Computed values

PET-MAD-S 1.6 (machine-learned potential) run on Rb5CuSbAs [R3m, no. 160] finished: cell volume per atom = 37 Å³/atom
mBEEF run on La2TeH4 [R-3m] finished: hole effective mass (harmonic mean over directions) = 0.810 m0
TASK run on LiScCl4 [P2/m, no. 10] finished: calculated bandgap energy = 4.1 eV
DFT (LDA) run on ordered PbS0.5Te0.5 [R-3m, no. 166] finished: calculated bandgap energy = 0.5 eV
DFT (r2SCAN) run on Rh2Cu3 [R-3m, no. 166] finished: magnetization M = 0.4 Bohr magnetons per atom
hybrid DFT (HSE06) run on ordered Cd0.125Hg0.5Zn0.375Se [R3m, no. 160] finished: calculated bandgap energy = 0.6 eV
DFT (LDA) run on CuAu-I-type MnPd, -1.5% uniaxial strain along [110] finished: cell volume per atom = 13 Å³/atom; vs measured: unstrained MnPd (P4/mmm): volume = 14.84 Å³/atom (diffraction)
OFR2 run on K7TaO6 [R3, no. 146] finished: electron effective mass m* = 0.55 m0
DFT (r2SCAN) run on Ta2Nb4Mo3W3 [Cm, no. 8] finished: enthalpy of formation = -0.1 eV atom⁻¹
DFT (r2SCAN) run on SrCaZnGa [Amm2] finished: cell volume per atom = 28 Å³/atom
DFT (PBEsol) run on Cd2MgSTe2 [Cm] finished: cell volume per atom = 30 Å³/atom
hybrid DFT (HSE06) run on Nb2PtAl3 [Cmmm, no. 65], +2% biaxial strain in the (001) plane finished: lowest zone-centre optic mode frequency (negative when imaginary) = 51.87 cm⁻¹